Simulation summary

Ta$_{3}$Al$_{3}$C$_{5}$ (Cm, #8) / MACE-MPA-0 (machine-learned potential) / shear modulus (Hill average) 105.5 GPa / Young's modulus (Hill average) 269.0 GPa / highest zone-centre vibration of the computed cell 648.9 cm⁻¹
HgZnSe$_{2}$ (P6$_{3}$mc, #186) / PBE (remark: doubtful) / shear modulus (Hill average) 17.54 GPa / Young's modulus (Hill average) 46.93 GPa / elastic constant C11 68.91 GPa / elastic constant C12 38.43 GPa / elastic constant C13 32.22 GPa / elastic constant C33 92.09 GPa
beta-Sn$_{3}$N$_{4}$ / r2SCAN / shear modulus (Hill average) 38.35 GPa / Young's modulus (Hill average) 104.5 GPa / elastic constant C11 165.5 GPa / elastic constant C12 113.2 GPa / elastic constant C13 78.10 GPa / elastic constant C33 274.4 GPa [observed: Sn3N4 (γ, spinel, Fd-3m): shear modulus = 64 GPa (nanoindentation)]
In2Ga2PSb3 (Cm) / MACE-MPA-0 (machine-learned potential) / shear modulus (Hill average) 21.79 GPa / Young's modulus (Hill average) 56.49 GPa / highest zone-centre vibration of the computed cell 295.2 cm⁻¹ / energy of mixing from In4PSb3 and Ga4PSb3 in the Cm structure 15.23 meV/atom
HfGeSi$_{2}$O$_{8}$ (C222, #21) / PBEsol / shear modulus (Hill average) 72.20 GPa / Young's modulus (Hill average) 194.3 GPa / highest zone-centre vibration of the computed cell 903.2 cm⁻¹ / energy of mixing from HfSiO4 and GeSiO4 in the I-4m2 structure 36.63 meV/atom / Poisson's ratio (Hill average) 0.345 / longitudinal speed of sound in a polycrystal 7.269 km/s
FeNiF4 (Cmmm) / PET-OMat-S (machine-learned potential) / shear modulus (Hill average) 37.21 GPa / Young's modulus (Hill average) 99.33 GPa
MoGeSi (I4mm, #107) / PET-OMat-S (machine-learned potential) / shear modulus (Hill average) 140.3 GPa / Young's modulus (Hill average) 332.1 GPa / elastic constant C11 324.7 GPa / elastic constant C12 113.2 GPa / elastic constant C13 80.95 GPa / elastic constant C33 373.2 GPa
Al5P2As3 (I-4m2) / PET-MAD-S 1.6+D3(BJ) (machine-learned potential) / shear modulus (Hill average) 43.08 GPa / Young's modulus (Hill average) 108.3 GPa / elastic constant C11 140.6 GPa / elastic constant C12 26.84 GPa / elastic constant C13 55.45 GPa / elastic constant C33 112.5 GPa
Ta10NbV (C2/m) / PET-OMAD-S (machine-learned potential) / shear modulus (Hill average) 27.06 GPa / Young's modulus (Hill average) 77.15 GPa / highest zone-centre vibration of the computed cell 188.3 cm⁻¹ / energy of mixing from Ta5Nb and Ta5V in the P2/m structure -0.218 meV/atom / Poisson's ratio (Hill average) 0.426 / longitudinal speed of sound in a polycrystal 3.658 km/s
Cd2Mg3Zn5Te10 (Pm) / PET-OMat-S (machine-learned potential) / shear modulus (Hill average) 16.31 GPa / Young's modulus (Hill average) 42.78 GPa / highest zone-centre vibration of the computed cell 262.9 cm⁻¹ / energy of mixing from CdZn4Te5 and CdMg4Te5 in the Cm structure 6.922 meV/atom / Poisson's ratio (Hill average) 0.311 / longitudinal speed of sound in a polycrystal 3.494 km/s
In2AlGa3Sb2As4 (C2) / PET-OMAD-S+D3(BJ) (machine-learned potential) / shear modulus (Hill average) 26.01 GPa / Young's modulus (Hill average) 68.13 GPa / highest zone-centre vibration of the computed cell 335.8 cm⁻¹ / energy of mixing from InAl2SbAs2 and InGa2SbAs2 in the Imm2 structure 6.927 meV/atom / Poisson's ratio (Hill average) 0.309 / Vickers hardness (empirical estimate) 3.928 GPa
Zr3CP (R3c) / PET-OMAD-S (machine-learned potential) / shear modulus (Hill average) 68.82 GPa / Young's modulus (Hill average) 178.6 GPa / elastic constant C11 231.4 GPa / elastic constant C12 123.6 GPa / elastic constant C13 99.39 GPa / elastic constant C33 217.4 GPa
RuPt$_{4}$ (I4/mmm, #139) / PET-MAD-S 1.6 (machine-learned potential) / shear modulus (Hill average) 70.17 GPa / Young's modulus (Hill average) 191.2 GPa / elastic constant C11 342.1 GPa / elastic constant C12 167.4 GPa / elastic constant C13 189.3 GPa / elastic constant C33 313.3 GPa
CdHgZn$_{3}$S$_{5}$ (R3m, #160) / Stillinger-Weber (force field) / shear modulus (Hill average) 32.27 GPa / Young's modulus (Hill average) 85.87 GPa / elastic constant C11 135.9 GPa / elastic constant C12 60.94 GPa / elastic constant C13 58.65 GPa / elastic constant C33 131.0 GPa
In$_{2}$Ga$_{2}$Te$_{3}$S (R3m, #160) / MACE-MPA-0+D3(BJ) (machine-learned potential) / shear modulus (Hill average) 14.97 GPa / Young's modulus (Hill average) 37.43 GPa / elastic constant C11 56.63 GPa / elastic constant C12 20.98 GPa / elastic constant C13 11.39 GPa / elastic constant C33 34.12 GPa
Ta$_{8}$Co$_{3}$Ni (P422, #89) / EAM (force field) / shear modulus (Hill average) 49.48 GPa / Young's modulus (Hill average) 134.7 GPa / highest zone-centre vibration of the computed cell 304.4 cm⁻¹ / energy of mixing from Ta2Co and Ta2Ni in the I4/mcm structure 0.339 meV/atom / Poisson's ratio (Hill average) 0.361 / longitudinal speed of sound in a polycrystal 3.916 km/s
Ga2TlNaTe4 (No. 97) / vdW-DF-cx / shear modulus (Hill average) 19.04 GPa / Young's modulus (Hill average) 48.17 GPa / highest zone-centre vibration of the computed cell 227.1 cm⁻¹ / energy of mixing from TlGaTe2 and NaGaTe2 in the I4/mcm structure -4.324 meV/atom / Poisson's ratio (Hill average) 0.265 / longitudinal speed of sound in a polycrystal 3.089 km/s
cubic HgTe (F$\bar{4}$3m, #216) / PBEsol (remark: doubtful) / shear modulus (Hill average) 11.51 GPa / Young's modulus (Hill average) 31.66 GPa / elastic constant C11 50.44 GPa / elastic constant C12 38.05 GPa / elastic constant C44 17.42 GPa / Poisson's ratio (Hill average) 0.375 [observed: shear modulus = 14.7 GPa, Young's modulus = 39.4 GPa (290 K, Hill average from single-crystal stiffnesses), C11 = 53.6 GPa (cubic), C12 = 36.6 GPa (cubic), C44 = 20.4 GPa (single crystal, 290 K), Poisson's ratio = 0.35 (290 K, Hill average from single-crystal stiffnesses)]
YScAl$_{4}$N$_{6}$ (Cm, #8) / SevenNet-0 (machine-learned potential) / shear modulus (Hill average) 73.24 GPa / Young's modulus (Hill average) 192.8 GPa / Poisson's ratio (Hill average) 0.316
Au$_{3}$Y$_{3}$Se$_{4}$S$_{2}$ (R3, #146) / PBE (remark: doubtful) / shear modulus (Hill average) 12.09 GPa / Young's modulus (Hill average) 33.02 GPa / Poisson's ratio (Hill average) 0.365 / longitudinal speed of sound in a polycrystal 2.980 km/s / transverse speed of sound in a polycrystal 1.372 km/s / elastic Debye temperature 154.1 K
InAlO$_{3}$ (R3c, #161) / PBEsol / shear modulus (Hill average) 101.3 GPa / Young's modulus (Hill average) 256.1 GPa / elastic constant C11 374.9 GPa / elastic constant C12 155.4 GPa / elastic constant C13 92.21 GPa / elastic constant C33 252.1 GPa
Cu$_{2}$ClBr (Pmc2$_{1}$, #26) / SevenNet-0 (machine-learned potential) / shear modulus (Hill average) 11.32 GPa / Young's modulus (Hill average) 31.85 GPa
SrCa3Mg8 (P3m1) / PET-MAD-S 1.6 (machine-learned potential) / shear modulus (Hill average) 18.37 GPa / Young's modulus (Hill average) 45.09 GPa / highest zone-centre vibration of the computed cell 264.4 cm⁻¹ / energy of mixing from CaMg2 and SrMg2 in the P63/mmc structure 2.008 meV/atom / Poisson's ratio (Hill average) 0.227 / longitudinal speed of sound in a polycrystal 5.252 km/s
InGa$_{5}$Te$_{5}$Se (Cm, #8) / MACE-MPA-0+D3(BJ) (machine-learned potential) / shear modulus (Hill average) 15.60 GPa / Young's modulus (Hill average) 39.41 GPa / Poisson's ratio (Hill average) 0.263
Ba$_{3}$Zr$_{2}$SnO$_{9}$ (Cmmm, #65) / SevenNet-0 (machine-learned potential) / shear modulus (Hill average) 85.79 GPa / Young's modulus (Hill average) 215.6 GPa / highest zone-centre vibration of the computed cell 728.7 cm⁻¹
SnGe$_{2}$Si$_{9}$ (P31m, #157) / PBEsol / shear modulus (Hill average) 54.58 GPa / Young's modulus (Hill average) 134.4 GPa / highest zone-centre vibration of the computed cell 476.9 cm⁻¹ / energy of mixing from SnSi3 and GeSi3 in the P3m1 structure -3.614 meV/atom / Poisson's ratio (Hill average) 0.232 / Vickers hardness (empirical estimate) 8.242 GPa
Zr$_{2}$Sn$_{3}$S$_{5}$Se$_{5}$ (P3m1, #156) / PET-OMat-S+D3(BJ) (machine-learned potential) / shear modulus (Hill average) 20.90 GPa / Young's modulus (Hill average) 52.48 GPa / elastic constant C11 115.4 GPa / elastic constant C12 30.03 GPa / elastic constant C13 14.10 GPa / elastic constant C33 34.38 GPa
trigonal Te (P3$_{1}$21, #152) / PBE+D3(BJ) (remark: doubtful) / shear modulus (Hill average) 19.39 GPa / Young's modulus (Hill average) 49.18 GPa / elastic constant C11 49.90 GPa / elastic constant C12 13.78 GPa / elastic constant C13 36.14 GPa / elastic constant C33 82.24 GPa [observed: shear modulus = 16 GPa (trigonal), Young's modulus = 41 GPa, C11 = 32.8 GPa (trigonal, adiabatic), C12 = 9 GPa (single crystal, 293 K, ultrasonic), C13 = 25.7 GPa (single crystal), C33 = 71.7 GPa (trigonal, single crystal, 298 K)]
Fe3Ni2 (C2/m) / EAM (force field) / shear modulus (Hill average) 86.59 GPa / Young's modulus (Hill average) 228.7 GPa [observed: Fe0.60Ni0.40 (alloy, Fm-3m): shear modulus = 72 GPa (paramagnetic-state modulus)]
Al$_{3}$GaP$_{2}$As$_{2}$ (Pm, #6) / GFN1-xTB (tight binding) / shear modulus (Hill average) 33.88 GPa / Young's modulus (Hill average) 86.91 GPa / energy of mixing from Al2PAs and Ga2PAs in the Pmn21 structure -25.84 meV/atom / Poisson's ratio (Hill average) 0.283 / Vickers hardness (empirical estimate) 5.115 GPa / longitudinal speed of sound in a polycrystal 5.699 km/s
CaMg$_{3}$CdO$_{5}$ (Imm2, #44) / MACE-MPA-0 (machine-learned potential) / shear modulus (Hill average) 75.18 GPa / Young's modulus (Hill average) 189.1 GPa / highest zone-centre vibration of the computed cell 584.0 cm⁻¹ / energy of mixing from Mg4CdO5 and Ca4CdO5 in the Immm structure 56.96 meV/atom / Poisson's ratio (Hill average) 0.258 / longitudinal speed of sound in a polycrystal 7.212 km/s
Pt$_{2}$Ni$_{5}$ (R$\bar{3}$m, #166) / EAM (force field) / shear modulus (Hill average) 61.93 GPa / Young's modulus (Hill average) 166.8 GPa / elastic constant C11 284.2 GPa / elastic constant C12 146.4 GPa / elastic constant C13 122.8 GPa / elastic constant C33 285.2 GPa